Simulation summary

1. SnGeSi4N8 in Pm: MACE-MPA-0 (machine-learned potential) bulk elastic modulus 183 GPa
2. PtNi4Si10 in Immm: PET-OMat-S (machine-learned potential) bulk elastic modulus 150 GPa
3. SrCaNb2O6 (strontium calcium niobium oxide) in P4/mmm: SevenNet-0 (machine-learned potential) bulk elastic modulus 179 GPa
4. ferrite (iron): GGA-PBE bulk elastic modulus 192 GPa; vs experimental value: bulk modulus 168 GPa
5. FeCoNi2B4 (iron cobalt nickel boride) in Cm: MACE-MPA-0 (machine-learned potential) bulk elastic modulus 241 GPa
6. B2 ScAg in Pm-3m: SCAN bulk elastic modulus 91 GPa
7. TiInN2 (titanium indium nitride) in P4/mmm: GGA-PBEsol bulk elastic modulus 216 GPa
8. MgSiNSb in P3m1: SevenNet-0+D3(BJ) (machine-learned potential) (remark: doubtful: it relaxed to a cell whose proportions differ from the given one's by over 8%) bulk elastic modulus 69 GPa
9. TaC in P63/mmc: MACE-MPA-0 (machine-learned potential) bulk elastic modulus 284 GPa; vs experimental value: TaC (Fm-3m): bulk modulus 330 GPa (298 K, isothermal)
10. ordered W0.5Mo0.5O2 in P-6m2: PET-MAD-S 1.6+D3(BJ) (machine-learned potential) bulk elastic modulus 89 GPa
11. Sr6N2BiAs in Fm-3m: GGA-PBE bulk elastic modulus 45 GPa
12. NaCl-type silver iodide: PBEsol+D3(BJ) bulk elastic modulus 56 GPa; vs experimental value: bulk modulus 26 GPa (B1, 298 K, high-pressure phase, extrapolated to zero pressure, Birch-Murnaghan fit with K0' assumed 5.4, high-pressure X-ray diffraction)
13. InGa2As2Bi in P3m1: PET-OMAD-S (machine-learned potential) bulk elastic modulus 50 GPa
14. RuCo3Si8 in C2/m: PET-OMat-S (machine-learned potential) bulk elastic modulus 157 GPa
15. CoCd5O6 (cobalt cadmium oxide) in P3m1: CHGNet 0.3.0 (machine-learned potential) bulk elastic modulus 90 GPa
16. InNbS4 in I-4: GGA-PBEsol bulk elastic modulus 14 GPa